Calculated properties

cubic perovskite BaMoO3 (space group Pm-3m), -2% uniaxial strain along [111]
functional: PET-OMAD-S (machine-learned potential)
lowest zone-centre optic mode frequency (negative when imaginary): 132.9 1/cm

NbWMo₄ (space group Cmmm)
functional: WC+SOC
density of states within about 0.2 eV of the Fermi energy: 0.515 states/eV per atom

LaPtSi₃ (space group Fmm2)
functional: HISS
theoretical band gap: 0.00 eV

Ag₂SiSe₃ (space group Imm2)
functional: HSE
theoretical band gap: 0.57 eV

YOs (space group P6₃/mmc)
functional: HSE03
lowest zone-centre optic mode frequency (negative when imaginary): 81.80 1/cm

Ta₂O₅ (tantalum(V) oxide) (space group C2/m)
functional: BLYP
mean atomic volume: 18.7 Å³ per atom
measured: Ta2O5 (Pmmm): volume 12.73 Å³/atom (diffraction)

LiBTiO₄ (space group I-4)
functional: GGA-PBEsol
theoretical lowest direct band-gap energy E_dir: 4.011 eV

Nb2MnVPt4 (space group Cmmm)
functional: SevenNet-l3i5 (machine-learned potential)
E_form: -0.55 eV per atom